| crystal | symmetry | case | method | remark | result | measured |
|---|---|---|---|---|---|---|
| Ga3Al3N2As4 | P3m1 | - | MACE-MPA-0 (machine-learned potential) | - | lowest zone-center optical phonon frequency (negative if imaginary) 42.31 cm-1 | - |
| MgZn2O3 | Cm | under biaxial strain of +1.6% in the (001) plane | DFT (LDA) | - | average in-plane stress (tensile positive) 3.247 GPa | - |
| CoPt | Pm-3m | - | DFT-r2SCAN | - | density of electronic states g(E) within roughly 0.2 eV on either side of the Fermi level 0.813 states/eV per atom; DOS spin polarization near EF -79.42 %; highest spin magnetic moment among all atomic sites 2.137 Bohr magnetons | CoPt (CuAuI type, P4/mmm): ordered moment = 1.6 μB (for Co, ordered) |
| SrCaTiMnO6 | Pmmm | -0.75% biaxial strain in the (001) plane | RPBE | - | highest spin magnetic moment among all atomic sites 2.588 Bohr magnetons | - |
| Y2PdNi2 | P4/mbm | - | DFT-PBE | - | lattice parameter a 7.091 Å; cell length c 3.704 Å | - |
| PbHgSe2 | P3m1 | - | rev-vdW-DF2 | - | D_calc 8.167 g cm⁻³; avg. NN distance rNN 2.796 Å; lattice parameter a 4.200 Å; cell length c 15.06 Å; mean distance between the Hg site and its first-shell neighbors 2.841 Å | - |
| LaAs | Fm-3m | at the lattice parameters of LaP | DFT-PBEsol | doubtful | density of electronic states g(E) within roughly 0.2 eV on either side of the Fermi level 0.133 states/eV per atom | - |
| HfZrO4 | P21 | biaxially strained by +2.4% in the (001) plane, cell otherwise fixed | DFT-PBEsol | - | avg. NN distance rNN 2.089 Å; minimum first-shell distance around Hf 2.062 Å; d_max from Hf to its first coordination shell 2.301 Å | - |
| GeCrTe3 | - | sheet, in-plane strain: +3.2%, biaxial | DFT-PBE | - | magnetization M 0.6 μ_B/atom | - |
| GdAg6In6 | C2/m | - | PBE+U | - | highest spin magnetic moment among all atomic sites 6.990 Bohr magnetons | - |
| NaI | Fm-3m | [111] axis strained uniaxially by -3% | DFT-r2SCAN | doubtful: differences from other cells or methods may come from unequal k-meshes, smearings or other settings | lowest zone-center optical phonon frequency (negative if imaginary) 114.6 cm-1 | - |
| α-LiAlO2 | - | biaxially strained by +2.4% in the (0001) plane, cell otherwise fixed | DFT-PBEsol | - | calculated energy gap 5.7 eV | - |
| SnSi3Ge4 | R3m | under biaxial strain of -0.75% in the (0001) plane | SevenNet-l3i5 (machine-learned potential) | - | strain energy per atom 1.025 meV atom⁻¹; average in-plane stress (tensile positive) -0.955 GPa | - |
| Hf3CN2 | P21/m | - | DFT-r2SCAN | - | formation energy -1.8 eV/atom | - |
| MnPt2Al | Fm-3m | - | rSCAN | doubtful: it includes the strain energy of another functional's geometry | formation energy -0.9 eV/atom | - |
| GaAlN2 | P3m1 | ordered P3m1 structure with 17% unlike-atom pairs | SevenNet-0 (machine-learned potential) | - | formation energy -1.0 eV/atom | - |
| InSbPAs | Pmm2 | - | DFT-PBE | doubtful: it relaxed to a cell whose proportions differ from the given one's by over 8% | incompressibility 37 GPa | - |
| MgGeN2 | P21/c | biaxially strained by +2% in the (010) plane, cell otherwise fixed | revTPSS | doubtful | direction-averaged hole mass mh (harmonic mean) 0.905 m0 | - |
| Ca2FeMoBi4 | P-4m2 | under an applied pressure of 6 GPa | DFT-PBE | - | calculated energy gap 0.0 eV | - |
| B3P2Sb | Imm2 | - | DFT-PBE | - | atomic volume 14 Å^3/atom | - |
| CrVOF5 | P1 | - | PBE+U | - | formation energy -3.0 eV/atom | - |
| Sr2CaMoO6 | Fm-3m | under an applied pressure of 3 GPa | DFT-PBE | - | lattice parameter a 8.257 Å; D_calc 4.806 g cm⁻³; avg. NN distance rNN 2.146 Å; minimum first-shell distance around O 1.914 Å; d_max from O to its first coordination shell 1.914 Å; ΔV/V0 -2.428 % | - |
| Au3Bi3In2Sn | P3m1 | - | r2SCAN+rVV10 | - | density of electronic states g(E) within roughly 0.2 eV on either side of the Fermi level 0.390 states/eV per atom | - |
| rock-salt SiC | Fm-3m | - | DFT-r2SCAN | - | formation energy 0.5 eV/atom | SiC (cubic, beta, F-43m): formation enthalpy = -65.3 kJ/mol (298.15 K) |
| Lu4ScGaAl2O12 | R3 | +2.4% strain along the [1-100] axis, no transverse cell relaxation | SevenNet-0 (machine-learned potential) | - | strain energy per atom 6.149 meV atom⁻¹; longitudinal stress in uniaxial tension (+) or compression (−) 6.862 GPa | - |
| HgBe4Te5 | I-4 | - | DFT-r2SCAN | - | D_calc 5.859 g cm⁻³; avg. NN distance rNN 2.491 Å; lattice parameter a 9.202 Å; cell length c 5.854 Å; Be-site bond length averaged over the 4 nearest neighbours 2.467 Å | - |
| Nb3Si4As2 | C222 | - | PET-OMat-S (machine-learned potential) | - | formation energy -0.4 eV/atom | - |
| Li3Sb | Pm-3m | - | DFT (LDA) | - | atomic volume 17 Å^3/atom | Li3Sb (Fm-3m): volume = 17.64 Å³/atom (diffraction) |
| AgNi5Sn2 | Pm | - | DFT-PBE | - | atomic volume 14 Å^3/atom | - |
| IrCu3 | Cmmm | - | PW91 | - | density of electronic states g(E) within roughly 0.2 eV on either side of the Fermi level 0.679 states/eV per atom; average Fermi velocity 3.894 10⁵ m/s | - |
| HfMo2C2Si | P3m1 | - | DFT-PBE | - | formation energy -0.2 eV/atom | - |
| LiCuZr4S8 | F-43m | - | DFT-PBE | - | atomic volume 21 Å^3/atom | - |